{"compound": "monoclinic CoPt3Si4", "space_group": "Pm, no. 6", "method": "PET-OMat-S (machine-learned potential)", "volume per atom [A^3/atom]": 14.4}
{"compound": "rhombohedral NaLiTaNbO6", "space_group": "R3, no. 146", "method": "PW91", "volume per atom [A^3/atom]": 11.7}
{"compound": "TiS2", "space_group": "P-3m1", "system": "+2.4% biaxial strain in the (0001) plane", "method": "DFT (LDA)", "volume per atom [A^3/atom]": 17.9, "experimental value": "unstrained TiS2 (P-3m1): volume = 18.96 Å³/atom (diffraction)"}
{"compound": "zincblende AlAs", "system": "under biaxial strain of -2% in the (001) plane", "method": "PET-OMat-S (machine-learned potential)", "volume per atom [A^3/atom]": 23.0, "experimental value": "unstrained AlAs (F-43m): volume = 22.67 Å³/atom (diffraction)"}
{"compound": "orthorhombic Ba4CrTaO8", "space_group": "Cmmm, no. 65", "method": "PBE+U", "volume per atom [A^3/atom]": 15.9}
{"compound": "CoP", "space_group": "P-6m2", "method": "DFT-r2SCAN", "volume per atom [A^3/atom]": 11.7, "experimental value": "CoP (Pnma): volume = 11.66 Å³/atom (diffraction)"}
{"compound": "ilmenite-type CaSnO3", "system": "P = 9 GPa", "method": "PBE+D3(BJ)", "volume per atom [A^3/atom]": 12.8, "experimental value": "CaSnO3 (R-3) at ambient pressure: volume = 13.29 Å³/atom (diffraction)"}
{"compound": "zincblende GaAs", "space_group": "F-43m, no. 216", "method": "PBE+D3(BJ)", "volume per atom [A^3/atom]": 22.9, "experimental value": "volume = 22.59 Å³/atom (diffraction)"}
{"compound": "tetragonal BaTiO3", "space_group": "P4mm", "method": "r2SCAN+rVV10", "volume per atom [A^3/atom]": 12.8, "experimental value": "volume = 12.86 Å³/atom (diffraction)"}
{"compound": "GeSi4C5", "space_group": "I-4m2", "method": "GFN1-xTB (tight binding)", "volume per atom [A^3/atom]": 11.5}
{"compound": "tetragonal InGa4As5", "space_group": "I-4, no. 82", "method": "WC", "volume per atom [A^3/atom]": 23.9}
{"compound": "monoclinic InGaN2", "space_group": "Cm, no. 8", "system": "+0.8% uniaxial strain parallel to [100]", "method": "PET-OMat-S (machine-learned potential)", "volume per atom [A^3/atom]": 13.9}